First-principles data

At the PET-OMat-S+D3(BJ) (machine-learned potential) level, ordered In0.5Ga0.5S (space group P6_3mc) shows a C44 of 8.23 GPa and a ν_VRH of 0.282.
At the TASK level, ordered GeS0.5Se0.5 (space group Pmn2_1) (biaxially strained by +2.4% in the (010) plane) shows a CBM effective mass of 0.30 m₀.
According to PBEsol, Na4Zn2CS2 (space group P4/mmm) (remark: doubtful: it includes the strain energy of another functional's geometry) has a ΔHf of 0.0 eV/atom.
At the PBEsol level, Ca2CdNiO6 (space group P4/mmm) shows a ΔHf of -1.3 eV/atom.
At the PBEsol level, a two-dimensional (2D) nanosheet of ordered GaInSe0.5Te2.5 shows a mean nearest-neighbour distance of 2.650 Å, a thickness t measured between outermost atomic centres of 6.919 Å, a cell parameter a of 4.182 Å, a lattice constant b of 7.233 Å and a mean distance between the gallium site and the 6 closest atoms of 3.149 Å.
At the PET-MAD-S 1.6 (machine-learned potential) level, Li6Mg5Al (space group P3m1) shows an arithmetic mean of the Voigt and Reuss shear moduli of 14.19 GPa, a modulus of elasticity (Hill average) of 36.69 GPa, a C11 of 59.33 GPa, a C12 of 17.48 GPa, a C13 of 11.47 GPa and a C33 of 65.95 GPa.
According to PBEsol, HfZr3C3N (space group R3m) has a ΔHf of -1.2 eV/atom.
According to PET-MAD-S 1.6 (machine-learned potential), PbBi (space group P-6m2) has a ΔHf of 0.1 eV/atom.
At the rev-vdW-DF2 level, CdGeO2 (space group P4/nmm) shows an atomic volume of 15 Å³/atom.
At the PBE+D3(BJ) level, ordered Zn0.5Hg0.5I2 (space group P-4m2) (-1.6% axial strain in the [100] direction) shows an E(ε) − E(0) of 0.977 meV/atom and a uniaxial stress (tension positive) of -0.523 GPa.
According to rev-vdW-DF2, AlB5N6 (space group Amm2) (at 1.5 gigapascals) has an atomic volume of 9 Å³/atom.
According to HSE06@PBE, MgI2O6 (space group P3) (biaxially strained by +1.6% in the (0001) plane) has a calculated lowest direct bandgap of 4.925 eV.
According to PBE+D3(BJ), GeSi2N4 (space group Cc) (biaxially strained by +1% in the (010) plane) has a calculated energy gap of 3.1 eV.
At the LDA level, Nb2FePt3 (space group R-3m) (remark: not the ground state) shows a net magnetization of 0.4 μB/atom.
At the PBE level, TiWN2 (space group Pmm2) (remark: doubtful: it includes the strain energy of another functional's geometry) shows a ΔHf of -1.0 eV/atom.
At the rVV10 level, GeAs2S2Te2 (space group R3m) shows a CBM effective mass of 0.14 m₀.
At the PET-OMat-S (machine-learned potential) level, Pt4CoAl3 (space group P3m1) shows an atomic volume of 15 Å³/atom.
According to PBE, Lu4AlNbO10 (space group Cc) (biaxially strained by +4.5% in the (001) plane) (remark: doubtful) has a hole conductivity effective mass (directional harmonic mean) of 8.174 m₀ and an E(ε) − E(0) of 23.40 meV/atom.
According to LDA, InAl3As4 (space group P-4m2) has an atomic volume of 24 Å³/atom.
At the PBE level, AgCo2Sn (space group F-43m) shows an atomic volume of 15 Å³/atom.
At the MACE-MPA-0 (machine-learned potential) level, Sn2CdZnO4 (space group P4/mmm) shows a ΔHf of -1.0 eV/atom.
At the PBEsol level, ordered W0.5Mo0.5Si2 (space group Cmme) (biaxially strained by +2% in the (010) plane) shows a cell parameter a of 4.617 Å, a lattice constant b of 7.775 Å, a length of lattice vector c of 9.233 Å, a calculated density of 7.857 g cm⁻³, a mean nearest-neighbour distance of 2.577 Å and a minimum distance from W to its nearest neighbors of 2.605 Å.
According to PBEsol, Sr2PtO2S2 (space group Imm2) has a calculated energy gap of 0.0 eV.
According to PBEsol, NbW (space group Cmmm) has an electronic density of states near the Fermi level (within about 0.2 eV) of 0.607 states/eV per atom and an average vF of 7.685 10⁵ m/s.
According to LDA, ordered MgSn0.25Ge0.25Si0.5O3 (space group P1) (biaxially strained by +2% in the (100) plane) (remark: doubtful) has a hole conductivity effective mass (directional harmonic mean) of 4.059 m₀.
At the PBE level, MgO (space group Fm-3m) shows an atomic volume of 10 Å³/atom. Experiment gives it a volume of 9.34 Å³/atom (diffraction).
At the PW91 level, WMoN3F3 (space group Cm) shows an electronic density of states near the Fermi level (within about 0.2 eV) of 0.390 states/eV per atom.
At the LAK level, Nb2TiVO8 (space group Pmmm) shows a net magnetization of 0.2 μB/atom.
At the PBE level, ordered GaAs0.5Sb0.5 (space group P3m1) (biaxially strained by +3% in the (0001) plane) shows a strain perpendicular to the (0001) plane of -1.077 %.
At the PBEsol level, Sc2In2Al3N7 (space group Cm) ((001) biaxial strain, ε∥ = -2.25%, ε⊥ = 0) shows a mean nearest-neighbour distance of 2.031 Å, a minimum distance from In to its nearest neighbors of 2.167 Å and a longest In–neighbour distance in the first coordination sphere of 2.320 Å.
According to PBEsol, Ga2AlN2Sb (space group P3m1) has a lowest zone-centre optic mode frequency (negative when imaginary) of 40.57 cm-1.
According to PET-OMat-S (machine-learned potential), Mn3WP2As2 (space group Pm) (biaxially strained by +1.2% in the (001) plane) has an atomic volume of 14 Å³/atom.